DFT results

PBE gives the neutral bismuth self-interstitial in zinc blende BiGa (32-atom cell) a density of electronic states g(E) within roughly 0.4 eV on either side of the Fermi level of 0.176 states/eV per atom.
HSE06@PBE predicts that a (11-20)-oriented wurtzite GaP surface (7.8 Å film) has a calculated minimum direct band gap of 2.658 eV. In the lab, GaP (wurtzite, P63mc) shows a band gap of 2.13 eV (nanostructure, 4 K).
r²SCAN gives a neutral oxygen monovacancy (site 2 of 2) in ordered ScIn<sub>0.5</sub>Al<sub>0.5</sub>O<sub>3</sub> in R3 (40-atom cell) an average nearest-neighbor outward relaxation at the defect site of 0.000 Å and a greatest distance moved by any host atom of 0.314 Å.
PET-MAD-S 1.6 (machine-learned potential) gives a sheet of HfPtSe3Te in Pm (1 layer) (remark: doubtful: it includes the strain energy of another functional's geometry) a formation energy per atom of -0.82 eV atom⁻¹.
RPBE gives Zn substituting for In in InGaAl3As5 in R3m (1 in 4) (remark: doubtful) a cell spin magnetic moment of 0.379 Bohr magnetons and a highest spin magnetic moment among all atomic sites of 0.032 Bohr magnetons.
HSE06+D3(BJ) predicts that β-PbO in Pbcm has a calculated band-gap energy of 2.99 eV. Experiment gives it a band gap of 2.7 eV (at an unstated temperature).
PBE+D3(BJ) gives a neutral molybdenum monovacancy in ordered Mo<sub>0.5</sub>W<sub>0.5</sub>Se<sub>2</sub> in P-6m2 (24-atom cell) an average nearest-neighbor outward relaxation at the defect site of -0.069 Å and a greatest distance moved by any host atom of 0.069 Å.
PBEsol predicts that a copper dopant on a magnesium site in H<sub>3</sub>Mg<sub>3</sub>N in Pm-3m (1 in 12) has an energy of substitution of 2.84 eV.
HSE06 gives a (11-20)-oriented BiNaS<sub>2</sub> surface in R-3m (12.0 Å film) an ionization potential (IP) of 5.27 eV.
PBE predicts that a (100)-oriented HfO<sub>4</sub>W surface in Pmn2<sub>1</sub> (4.5 Å film) has a γ<sub>surf</sub> of 1.59 J/m².
PBEsol predicts that a sheet of BiSb5Se9 has an average nearest-neighbor distance of 2.814 Å, a z<sub>max</sub> − z<sub>min</sub> of the atomic positions of 6.865 Å, a unit-cell parameter a of 6.951 Å, an average distance from Sb to its 6 nearest neighbors of 2.875 Å and an average distance from Bi to its 6 nearest neighbors of 2.940 Å.
PBEsol gives a neutral S vacancy in PdSeS in P212121 (24-atom cell, from the pure elements) an energy of formation of 1.76 eV.
PET-OMat-S (machine-learned potential) predicts that C<sub>4</sub>Si<sub>3</sub>Ta in P3m1 has a lowest zone-centre optic mode frequency (negative when imaginary) of 88.76 cm⁻¹.
PBEsol predicts that a neutral zinc monovacancy (next to 3 S and 1 Se) in ordered Cd<sub>0.5</sub>Zn<sub>0.5</sub>S<sub>0.75</sub>Se<sub>0.25</sub> in P3m1 (32-atom cell, from the pure elements) (remark: doubtful) has an energy of formation of 3.25 eV.
PBEsol+D3 predicts that a (10-10)-oriented wurtzite MgTe surface (4.0 Å film) has a calculated band-gap energy of 2.91 eV. Experimentally, bulk MgTe (β, wurtzite, P63mc) has a band gap of 3.49 eV (direct).
r²SCAN predicts that Hf4CN3 in Pm-3m has a volume per atom of 11.7 Å³/atom.